## Be2Hf (P6/mmm, no. 191)
GW (G0W0@PBEsol) results
density of states within about 0.2 eV of the Fermi energy: 0.513 states/eV per atom
average Fermi velocity: 5.352 10⁵ m/s

## Ca2CdO3 (P-3m1, no. 164)
LC-ωPBE results
computed band gap: 9.31 eV

## Ag5Ti (P4/mmm, no. 123)
r2SCAN results
density: 9.390 g/cm^3
⟨dNN⟩: 2.891 Å
a: 2.916 Å
lattice constant c: 12.21 Å
average distance from the Ti site to its 12 nearest neighbors: 2.900 Å

## C2H2N6O4 (P21/c), at 3 GPa
r²SCAN+D3(BJ) results
a: 8.459 Å
length of lattice vector b: 7.503 Å
lattice constant c: 9.452 Å
density: 2.160 g/cm^3
⟨dNN⟩: 1.219 Å
minimum first-shell distance around C: 1.084 Å
experimental value: C2H2N6O4 (P21/c): a = 9.213, b = 7.761, c = 10.18 Å (single crystal, 293 K, single-crystal X-ray diffraction, on the paper's own axes)